Computed values

Crystal & Space group & Case & experiment & Functional & Remark & Result \\
\hline
L21 Co$_{2}$FeGe & - & Zn$_{\mathrm{Co}}$ defect, 1 of 16 replaced & - & rev-vdW-DF2 & - & average DOS within approximately ±0.4 eV of the Fermi level 1.132 states/eV per atom; M$_{tot}$ per cell 42.07 Bohr magnetons; maximum atom-resolved spin moment 2.792 Bohr magnetons \\
Al8As7Sb & Cm & neutral Al vacancy (site 6 of 8), 32-atom cell & - & HSE06 hybrid DFT & - & calculated largest eigenvalue gap in the neighborhood of the Fermi level 1.332 eV; calculated occupied-unoccupied gap 0.000 eV \\
GaTi$_{3}$O$_{6}$ & R3 & - & - & rVV10 & doubtful: it includes the strain energy of another functional's geometry & ΔH$_{mix}$ relative to Ga$_{2}$O$_{3}$ (R-3c) and Ti$_{2}$O$_{3}$ (R-3c) 63.56 meV/atom \\
(110)-oriented GaAgMgCa surface & F-43m & 7.3 Å thick film & - & vdW-DF3-opt2 & doubtful: it includes the strain energy of another functional's geometry & surface energy σ 0.84 J/m² \\
(100)-oriented Ag$_{5}$Se$_{2}$S surface & Imm2 & 8.8 Å thick film & - & DFT (PBEsol) & doubtful: the cells may differ in a second way, such as a distortion that only some of them made, so their differences needn't come from the stated change & work function Φ 5.28 eV \\
BaPd2Al5 & Immm & (010) surface, 14.6 Å film & - & r2SCAN meta-GGA & - & average distance from each atom to its closest neighbor 2.601 Å; slab thickness between the outermost nuclei 13.31 Å; minimum interatomic distance 2.363 Å \\
WO3 & Pbcn & - & WO3 (P21/c): band gap = 2.75 eV & HSE06 hybrid DFT & - & calculated largest eigenvalue gap in the neighborhood of the Fermi level 2.890 eV; calculated occupied-unoccupied gap 2.890 eV \\
(110)-oriented Cs$_{2}$GeBr$_{6}$ surface & Fm-3m & 15.1 Å thick film & - & HSE06 hybrid DFT & - & surface energy σ 0.08 J/m² \\
(010)-oriented MoWGe$_{2}$Si$_{2}$ surface & Amm2 & 4.6 Å thick film & - & N12 & - & work function Φ 4.14 eV \\
GaCd$_{2}$CuTeS$_{3}$ & Cm & - & - & DFT (PBEsol) & - & enthalpy of formation -0.49 eV/atom \\
Rh$_{3}$WMg$_{2}$ & P4/mmm & Sn$_{\mathrm{Mg}}$ defect, 1 of 8 replaced & - & HSE06 hybrid DFT & - & average DOS within approximately ±0.4 eV of the Fermi level 0.397 states/eV per atom \\
Fr$_{2}$GeAs$_{2}$ & C2/c & V$_{\mathrm{As}}^{×}$ defect, simulation box of 30 atoms & - & HSE06 hybrid DFT & doubtful & calculated largest eigenvalue gap in the neighborhood of the Fermi level 0.588 eV \\
(11-20)-oriented GaZnAsS surface & R3m & 5.9 Å thick film & - & SG4 & - & ionization energy 5.39 eV \\
(100)-oriented Cu$_{2}$NiSi surface & I-4m2 & 9.0 Å thick film & - & r2SCAN meta-GGA & - & average DOS within approximately ±0.2 eV of the Fermi level 0.379 states/eV per atom \\
W$_{2}$S$_{2}$SeTe & P3m1 & V$_{\mathrm{S}}^{×}$ defect (site 3 of 4), 36-atom host supercell, chemical potentials taken from the elemental phases & - & rVV10 & - & E$_{f}$ 3.63 eV \\
Li$_{2}$RbCsSiO$_{4}$ & P-1 & - & - & SevenNet-0+D3(BJ) (machine-learned potential) & - & volume per atom 14.9 A^3/atom \\
(11-20)-oriented BiCaKI$_{6}$ surface & P312 & 3.9 Å thick film & - & r2SCAN meta-GGA & - & ionization energy 6.33 eV \\
CdZn2HgSTe3 & Amm2 & - & - & DFT (PBEsol) & - & average distance between Zn and its 4 nearest neighbours 2.574 Å \\
double perovskite NaCs$_{2}$SbCl$_{6}$ & - & Na$_{\mathrm{i}}^{×}$ defect, simulation box of 30 atoms & - & HSE06 hybrid DFT & - & calculated largest eigenvalue gap in the neighborhood of the Fermi level 1.875 eV; calculated occupied-unoccupied gap 1.690 eV; M$_{tot}$ per cell 1 Bohr magnetons; maximum atom-resolved spin moment 0.377 Bohr magnetons \\
CaCsBr$_{3}$ & Cmcm & - & - & HSE06 hybrid DFT & - & calculated VBM–CBM gap 5.56 eV \\
GaZn$_{2}$Sc & P4/mmm & - & - & HSE06 hybrid DFT & - & average DOS within approximately ±0.4 eV of the Fermi level 0.440 states/eV per atom; isotropic shear modulus μ (Hill approximation) 46.90 GPa; aggregate Young's modulus Y (VRH) 117.8 GPa; C11 119.2 GPa; C12 77.73 GPa; C13 51.20 GPa \\
(010)-oriented TiMgO$_{3}$ surface & P-1 & 9.7 Å thick film & bulk TiMgO3 (geikielite, R-3): band gap = 3.7 eV & HSE06 hybrid DFT & - & calculated minimum vertical band gap 5.140 eV \\
CrB-type YSi & Cmcm & As substituting for Si, 1 in 16 & - & HSE06 hybrid DFT & doubtful: it includes the strain energy of another functional's geometry & substitutional energy -0.56 eV \\
InAl4N5 & I-4 & - & - & DFT-LDA & doubtful & hole eff. mass (directional harmonic avg.) 0.625 mₑ \\
Al$_{2}$PdMn & P4/mmm & Mn$_{\mathrm{Pd}}^{×}$ defect, 32-atom host supercell, chemical potentials taken from the elemental phases & - & SevenNet-l3i5 (machine-learned potential) & - & E$_{f}$ 1.44 eV \\
Zn$_{5}$Cd$_{3}$Te$_{8}$ & Pmm2 & Zn$_{\mathrm{Te}}^{×}$ defect (site 2 of 6), simulation box of 32 atoms & - & HSE06 hybrid DFT & - & calculated occupied-unoccupied gap 0.000 eV \\
Ag$_{5}$Au$_{4}$ & I4/mmm & - & - & r2SCAN meta-GGA & - & a 8.735 Å; cell parameter along the c axis 4.106 Å; mass per unit volume 14.07 g/cc; average distance from each atom to its closest neighbor 2.897 Å; minimum interatomic distance 2.895 Å \\
Pt & P6$_{3}$/mmc & - & Pt (Fm-3m): volume = 15.09 Å³/atom (diffraction) & PET-MAD-S 1.6 (machine-learned potential) & - & volume per atom 15.5 A^3/atom \\
In$_{2}$La$_{6}$Sb & - & thin (10-10)-oriented layer, around 8 Å in thickness, indices relative to the ordered structure's axes & - & DFT (PBEsol) & - & work function Φ 3.16 eV \\
RhPtGe2 & Pmn21 & (010) surface, 11.1 Å film & - & HSE06 hybrid DFT & doubtful: it includes the strain energy of another functional's geometry & surface energy σ 2.16 J/m² \\
ZnAgPO$_{4}$ & I-4 & Sb$_{\mathrm{P}}$ defect, 1 of 5 replaced & - & AM05 & doubtful: it includes the strain energy of another functional's geometry & substitutional energy 4.89 eV \\
B20 PtAl & P213 & Ir substituting for Pt, 1 in 16 & - & r²SCAN+SOC & doubtful: it includes the strain energy of another functional's geometry & substitutional energy 0.64 eV \\